Experimentally, undoped MgSiP2 (chalcopyrite, I-42d) has a band gap of 2.03 eV (298 K, pseudodirect, E perpendicular to c, photoconductivity). With HSE06, we obtain for Fe substituting for Si in chalcopyrite MgSiP2 (I-42d) (1 in 10) a theoretical largest Eg near the Fermi energy of 1.555 eV and a theoretical ε(lowest unoccupied) − ε(highest occupied) of 1.555 eV.
In the lab, In0.75Ga0.25P (P63mc) shows a band gap of 1.6 eV (nanostructure, 10 K, photoluminescence assigned to band-to-band emission). With TASK, we obtain for As_{P} (site 3 of 4) in In3GaP4 (Pm, No. 6) (1 in 16) a theoretical largest Eg near the Fermi energy of 1.611 eV and a theoretical ε(lowest unoccupied) − ε(highest occupied) of 1.611 eV.
In experiments on undoped Mg2SiO4 (forsterite, Pnma), the band gap is 8.8 eV (298 K, approximate value). Calculations on Pb_{Si} in Mg2SiO4 (Fd-3m, No. 227) (1 in 8) with DD-r2SCANH yield a theoretical largest Eg near the Fermi energy of 6.396 eV and a theoretical ε(lowest unoccupied) − ε(highest occupied) of 6.396 eV.
When undoped Ta2O5 (phase not stated) is measured, the band gap is 4.2 eV (300 K). Calculations on Zr_{Ta} in Ta2O5 (Cmmm, No. 65) (1 in 8) with PBEsol yield a theoretical largest Eg near the Fermi energy of 2.303 eV and a theoretical ε(lowest unoccupied) − ε(highest occupied) of 0.000 eV.
Measurements on TeO3 (VF3-type rhombohedral (phase I, beta-TeO3), R-3c) find a band gap of 3.25 eV (powder). Calculations on TeO3 (P6322) with DSH yield a theoretical largest Eg near the Fermi energy of 2.811 eV and a theoretical ε(lowest unoccupied) − ε(highest occupied) of 2.811 eV.
In the lab, undoped ZrSiO4 (body-centred tetragonal, I41/amd) shows a band gap of 6.5 eV (approximate experimental value). With DD-r2SCANH, we obtain for Ir_{Zr} in zircon (ZrSiO4) (1 in 6) (remark: doubtful) a theoretical largest Eg near the Fermi energy of 3.343 eV.
With HSE06, we obtain for Ga substituting for Y in YAlN2 (Pna21) (1 in 8) a theoretical largest Eg near the Fermi energy of 3.946 eV and a theoretical ε(lowest unoccupied) − ε(highest occupied) of 3.946 eV.
Calculations on Co_{Al} (6-fold site) in mullite-type Bi2Al4O9 (1 in 8) with DD-r2SCANH+SOC yield a theoretical largest Eg near the Fermi energy of 4.899 eV and a theoretical ε(lowest unoccupied) − ε(highest occupied) of 4.899 eV.
With HSE06, we obtain for V_{F}^× (6-fold site) in Cs2MoF5 (P4/mmm, No. 123) (32-atom cell) (remark: doubtful) a theoretical largest Eg near the Fermi energy of 2.043 eV.
With M08-HX, we obtain for TaPtAl (F-43m) a theoretical largest Eg near the Fermi energy of 3.749 eV and a theoretical ε(lowest unoccupied) − ε(highest occupied) of 3.749 eV.
With HSE06, we obtain for Ga13Si2Al5B5As25 (P1, No. 1) (close pair) a theoretical largest Eg near the Fermi energy of 1.306 eV and a theoretical ε(lowest unoccupied) − ε(highest occupied) of 0.000 eV.
With RS-DDH, we obtain for Si substituting for Al in MnAlF5 (Cmcm) (1 in 6) (remark: doubtful: the k-mesh, or the interpolation on it, may be too coarse) a theoretical largest Eg near the Fermi energy of 5.765 eV.